Simulation summary

VASP (PBEsol with hybrid band edges) gives aluminum-doped 4H-SiC with a doping concentration of 10^17.6 cm⁻³, annealed at 1200 °C after growth at 1400 °C, an anion share of 0.5 and a hydrogen pressure of 10^−1 bar (remark: hydrogen from H2 or its compound with the anion, whichever gives it the lower chemical potential) a decimal logarithm of the hole number density per cubic centimetre of 15.63, an acceptor depth of 0.354 eV, a log10 of the compensating charge density in e/cm³ of 12.98 and a thermodynamic supersaturation of -0.813 eV. r²SCAN predicts that β-Ta$_2$N has a V/N of 13.3 A^3/atom. r2SCAN+rVV10 gives SnICl (P4/nmm) an enthalpy of formation of -0.84 eV/atom. GGA-PBE predicts that Cu2As (P4/nmm) has a total magnetic moment per atom of 0.00 μB/atom. r2SCAN+rVV10 gives a (111) slab of half-Heusler MgPdSb (F-43m, cubic) a surface energy σ of 1.08 J/m². r²SCAN predicts that beta-Li$_2$SnO$_3$ has a calculated E$_g$ of 4.12 eV. r2SCAN+rVV10 predicts that CsNO$_2$ (Cm, monoclinic) has a total magnetic moment per atom of 0.00 μB/atom. GGA-PBE predicts that NiPt2B2 (R-3m) has a calculated E$_g$ of 0.00 eV. HSE06+D3 gives Pb$_3$Br$_2$F$_4$ (P-3m1, trigonal) a total magnetic moment per atom of 0.00 μB/atom. In experiments on BN (P63/mmc), the formation enthalpy is -250 kJ/mol (298 K, NIST-JANAF thermochemical tables). HSE06+D3 predicts that BN (P6$_3$/mmc, hexagonal) has an enthalpy of formation of -1.34 eV/atom. HSE predicts that Ac$_2$PoO$_2$ (I4/mmm, tetragonal) has a calculated E$_g$ of 2.45 eV. r²SCAN predicts that BeB2O4 (R-3) has an enthalpy of formation of -2.71 eV/atom. r²SCAN predicts that Ba5Cd4Zn6O15 (Immm) has a calculated density of 6.81 g/cm3, an energy above the lowest-energy combination of other phases of 34 meV/atom and a cohesive energy E$_c$ of 4.12 eV/atom. r2SCAN+rVV10 gives spinel Y$_2$CdS$_4$ (Fd-3m, cubic) an enthalpy of formation of -1.95 eV/atom. When TlBF4 (Pnma) is measured, the volume is 16.96 Å³/atom (diffraction). r2SCAN+rVV10 gives TlBF$_4$ (Pnma, orthorhombic) a V/N of 14.7 A^3/atom. GGA-PBE predicts that a (101) slab of NbRh (P4/mmm, tetragonal) has an E$_{vac}$ − E$_F$ of 4.52 eV.